MnPtS4 in P2/m, on the lattice of TiPtS4; DFT (LDA); net magnetization: 0.5 μB/atom
Heusler TiFe2Sn in Fm-3m; DFT-PBEsol; calculated electronic band gap: 0.0 eV
In3GaTe3Se in Immm, +2.4% uniaxial strain along [100], other dimensions held; DFT-r2SCAN; density of states within about 0.2 eV of the Fermi energy: 0.405 states/eV per atom; stress along the uniaxial loading direction (positive for tension): 1.843 GPa
rokühnite (Cl<sub>2</sub>FeH<sub>4</sub>O<sub>2</sub>), +1% (010) biaxial strain; DFT-PBEsol; net magnetization: 0.4 μB/atom [lab value: unstrained Cl2FeH4O2 (C2/m): saturation moment per atom = 0.4722 μB (in a saturating field, 4 K, static-field magnetization)]
AlAs<sub>3</sub>B<sub>2</sub> in P-6m2, #187, external pressure of 4 GPa; PBE+D3(BJ); density of states within about 0.4 eV of the Fermi energy: 0.261 states/eV per atom
Ti2WAl5 in Pmm2, -1% biaxial strain in the (001) plane; DFT-PBEsol; first-shell Al bond distance (max.): 2.945 Å; ε<sub>zz</sub> (z normal to the (001) plane): 1.000 %
rock-salt CdS in Fm-3m; GW (G0W0@PBE); calculated electronic band gap: 1.0 eV [lab value: CdS (hexagonal, P63mc): band gap = 2.42 eV]
ZnCdCu4Si2Se8 in Pm; DFT-HSE06; calculated smallest valence-to-conduction band gap at the same k-point: 1.637 eV
ordered W<sub>0.5</sub>Mo<sub>0.5</sub>S<sub>1.5</sub>Te<sub>0.5</sub> in P3m1, #156, -4.5% (0001) biaxial strain; PBE+D3(BJ); strain energy per atom: 68.89 meV/atom; avg. in-plane stress (+ = tension): -14.00 GPa
lithium metatantalate in R-3c, #167, +1.5% (0001) biaxial strain; DFT-PBEsol (remark: doubtful); hole effective mass (harmonic mean over directions): 0.817 m_0
ordered Cd<sub>2</sub>Ge<sub>0.5</sub>Si<sub>0.5</sub>O<sub>4</sub> in I-4, #82; MACE-MPA-0 (machine-learned potential) (remark: without LO-TO splitting); ω<sub>max</sub>(Γ): 807 cm⁻¹
SnPSe3 in C2/m; HSE06@PBE; calculated electronic band gap: 0.8 eV [lab value: SnPSe3 (Pc): band gap = 2.0 eV (77 K)]
AlInGa2Sb4 in Pm, +1.6% biaxial strain in the (001) plane, other dimensions held; DFT-PBE (remark: doubtful: the k-mesh, or the interpolation on it, may be too coarse); avg. in-plane stress (+ = tension): 1.516 GPa
Mg-Ag-In compound Mg<sub>2</sub>Ag<sub>3</sub>In<sub>3</sub> in P-6m2, #187; PET-MAD-S 1.6 (machine-learned potential); formation energy from the elements: -0.1 eV per atom
ordered Mg<sub>0.25</sub>Cd<sub>0.25</sub>Zn<sub>0.5</sub>O in Amm2, #38; DFT-PBE; formation energy from the elements: -1.6 eV per atom
Sc3Ga3WO12 in R3; DFT-PBE; formation energy from the elements: -2.5 eV per atom
calcium nickel rhenium selenide Ca<sub>3</sub>NiReSe<sub>7</sub> in I4mm, #107; DFT-PBEsol; atomic volume: 23 Å^3/atom
NbSbSe<sub>4</sub> in P-6m2, #187; PBE+D3(BJ); atomic volume: 23 Å^3/atom
Lu-Pd-Zn-Al compound LuPdZnAl in F-43m, #216; DFT-PBE; bulk elastic modulus: 100 GPa
barium bismuth tantalum oxide Ba<sub>2</sub>BiTaO<sub>6</sub> in Amm2, #38, initial space group Amm2; MACE-MPA-0+D3(BJ) (machine-learned potential); lowest zone-centre optic mode frequency (negative when imaginary): 26.56 cm⁻¹
ordered Ge<sub>0.25</sub>Si<sub>1.75</sub>C in P3m1, #156; DFT (LDA) (remark: doubtful: it includes the strain energy of another functional's geometry); formation energy from the elements: 0.1 eV per atom
hafnium bismuth antimonide Hf<sub>6</sub>BiSb in P-6m2, #187, using the Sc<sub>6</sub>BiSb cell parameters; DFT (LDA) (remark: doubtful: the average over energy may be far from the value at the Fermi level itself, and can even change the other way); density of states within about 0.2 eV of the Fermi energy: 1.241 states/eV per atom
FeZn3Ni3Ge in P4mm, on the lattice of FeCo3Ni3Ge; DFT-PBEsol; density of states within about 0.2 eV of the Fermi energy: 0.716 states/eV per atom; DOS spin polarization near E<sub>F</sub>: -31.05 %; maximum spin magnetic moment on a single atom: 2.039 μB
α-calcium difluoride, +1% (001) biaxial strain; SevenNet-0+D3(BJ) (machine-learned potential); atomic volume: 14 Å^3/atom [lab value: unstrained CaF2 (Fm-3m): volume = 13.59 Å³/atom (298 K, diffraction)]
rock-salt chromium(III) nitride in Fm-3m, #225; RPBE (remark: not the ground state); Debye temperature (elastic): 697.0 K
KNbO3 in P4mm, +2.4% uniaxial strain along [100]; DFT-PBE; strain energy per atom: 6.340 meV/atom; stress along the uniaxial loading direction (positive for tension): 6.337 GPa
zinc-blende niobium(III) nitride; DFT-r2SCAN; bulk elastic modulus: 241 GPa [lab value: NbN (hexagonal epsilon-NbN, P63/mmc): bulk modulus = 360 GPa (powder, synchrotron XRD in diamond-anvil cell)]
gold gallium telluride AuGaTe<sub>2</sub> in I4<sub>1</sub>/amd, #141; DFT-PBE; theoretical density: 8.692 g/cm³; average nearest-neighbor distance: 2.909 Å
MgZnSi2O6 in R3, +1.5% biaxial strain in the (10-10) plane; DFT-PBEsol (remark: doubtful); hole effective mass (harmonic mean over directions): 2.574 m_0
barium tin lead oxide Ba<sub>2</sub>SnPbO<sub>6</sub> in P4/mmm, #123; MACE-MPA-0 (machine-learned potential); single-crystal elastic constant C44: 59.01 GPa; Poisson's ratio (Hill): 0.258; longitudinal sound velocity v<sub>l</sub> (polycrystalline): 5.196 km/s; polycrystalline shear wave velocity: 2.966 km/s; Debye temperature (elastic): 392.8 K
zirconium disulphide, two-dimensional crystal, uniaxial strain ε<sub>xx</sub> = +0.75%, x ∥ shortest lattice vector; DFT-r2SCAN; ionization potential (IP): 6.8 eV
aluminum gallium nitride Al<sub>5</sub>GaN<sub>6</sub> in P31m, #157; DFT (LDA) (remark: doubtful: it includes the strain energy of another functional's geometry); formation energy from the elements: -1.6 eV per atom